Simulation summary

When a (100)-oriented surface of lithium tetraselenophosphate (I-42m, #121) (14.9 Å thin film) is calculated with HSE06, the valence band maximum below the vacuum level is 6.0 eV. When a (110)-oriented surface of YScN<sub>2</sub> (P4/mmm, #123) (11.7 Å thin film) is calculated with PBE, the valence band maximum below the vacuum level is 3.2 eV. We ran r2SCAN+rVV10 on a (010)-oriented surface of Ga<sub>3</sub>AlN<sub>3</sub>P (Cm, #8) (5.0 Å thin film) and found that its valence band maximum below the vacuum level is 5.5 eV. When a (10-10)-oriented surface of wurtzite aluminum antimonide (11.4 Å thin film) is calculated with HSE06@PBE, the valence band maximum below the vacuum level is 5.1 eV. Experiment gives AlSb (F-43m) an ionisation energy of 5.2 eV. We ran r²SCAN on a (010)-oriented surface of GST (Cm, #8) (6.0 Å thin film) and found that its valence band maximum below the vacuum level is 4.6 eV. We ran PBEsol on a film, in (001) orientation, of lithium nitride hydride (~10 Å thick, outermost Li replaced by Cu) and found that its valence band maximum below the vacuum level is 4.6 eV. We ran r²SCAN on the (100) surface of cubic GeTe (Fm-3m) (12.0 Å film) and found that its valence band maximum below the vacuum level is 4.2 eV. When a (010)-oriented surface of AlGaPAs (Pmc2<sub>1</sub>, #26) (13.6 Å thin film) is calculated with PBE, the valence band maximum below the vacuum level is 5.0 eV. When a (100)-oriented surface of LiBeP (P4/nmm, #129) (7.2 Å thin film) is calculated with HSE06@PBE, the valence band maximum below the vacuum level is 4.7 eV. When a 2D slab of rhombohedral bismuth selenide (layer number N = 1) is calculated with optB88-vdW, the valence band maximum below the vacuum level is 6.2 eV. When a 2D slab of indium oxybromide (Pmmn, #59) (layer number N = 1) is calculated with HSE06@PBE, the valence band maximum below the vacuum level is 8.0 eV. When a (0001)-oriented surface of α-quartz silica (7.3 Å thin film) is calculated with PBEsol, the valence band maximum below the vacuum level is 8.5 eV. In experiments on SiO2 (amorphous), the ionisation energy is 9.4 eV. We ran r²SCAN on a sheet of Bi2Sb2SeTe5 (remark: doubtful) and found that its valence band maximum below the vacuum level is 5.3 eV. When a 2D slab of W<sub>2</sub>CrMoO<sub>12</sub> (Cm, #8) (number of layers: 2) is calculated with r2SCAN+rVV10 (remark: doubtful), the valence band maximum below the vacuum level is 7.6 eV. We ran PBE on a (010)-oriented surface of Ga<sub>2</sub>Al<sub>3</sub>Sb<sub>5</sub> (Cm, #8) (8.8 Å thin film) and found that its valence band maximum below the vacuum level is 4.7 eV. When a 2D slab of Janus SnSSe (P3m1, #156) (number of layers: 3) is calculated with HSE06@PBE (remark: doubtful), the valence band maximum below the vacuum level is 6.1 eV. When the (100) surface of Pb5Se4Te (C2/m) (12.6 Å film) is calculated with HSE06@PBE, the valence band maximum below the vacuum level is 4.9 eV. We ran PBEsol on a (010)-oriented surface of In<sub>4</sub>GaAs<sub>2</sub>Sb<sub>3</sub> (Cm, #8) (8.9 Å thin film) and found that its valence band maximum below the vacuum level is 4.7 eV. When a sheet of B2O3 (R-3c) (4 layers) is calculated with HSE06@PBE, the valence band maximum below the vacuum level is 8.7 eV. When a (10-10)-oriented surface of zinc oxide (11.4 Å thin film) is calculated with r²SCAN, the valence band maximum below the vacuum level is 5.9 eV. When it is measured, the ionisation energy is 8 eV ((10-10) face). We ran LDA on a (11-20)-oriented surface of CuPt-ordered InGaSb<sub>2</sub> (6.8 Å thin film) and found that its valence band maximum below the vacuum level is 4.7 eV. We ran PBEsol+D3(BJ) on the (010) surface of Cd3ZnSe4 (Cm) (6.3 Å film) and found that its valence band maximum below the vacuum level is 5.8 eV. We ran PBE on a (010)-oriented surface of M-type lutetium tantalate (10.9 Å thin film) and found that its valence band maximum below the vacuum level is 7.2 eV. We ran PBEsol on a film, in (001) orientation, of strontium sulfide (with a thickness of about 12 Å) and found that its valence band maximum below the vacuum level is 4.2 eV.